Computed values

When CdAlInO4 (space group #74) is calculated with mBEEF, the conduction-band effective mass is 0.26 mₑ. When WAlO4 (space group #65) (-2% equibiaxial strain in (001)) is calculated with PBEsol, the mean atomic volume is 9.7 Å3/atom. When unstrained WAlO4 (C2/m) is measured, the volume is 9.78 Å³/atom (diffraction). When MoIr (space group #123) is calculated with HISS, the lowest ω_opt(Γ) (< 0 if imaginary) is 145.2 cm^-1. When ZrNb4 (space group #166) is calculated with HSE06, the incompressibility is 154 GPa. When Ni3Ga2Al (space group P4/mmm) is calculated with HSE06, the mean atomic volume is 11.9 Å3/atom. When Ti4PdPt3Ge4 (space group #215) is calculated with BEEF-vdW, the formation energy from the elements is -0.71 eV/atom. When TlInZnSiTe4 (space group #23) (under uniaxial strain of +1.5% in the [100] direction) is calculated with HSE06, the calculated E_gap is 0.63 eV. When FeB-type titanium monosilicide (space group #62) is calculated with LDA, the average DOS within approximately ±0.2 eV of the Fermi level is 0.317 states/eV per atom.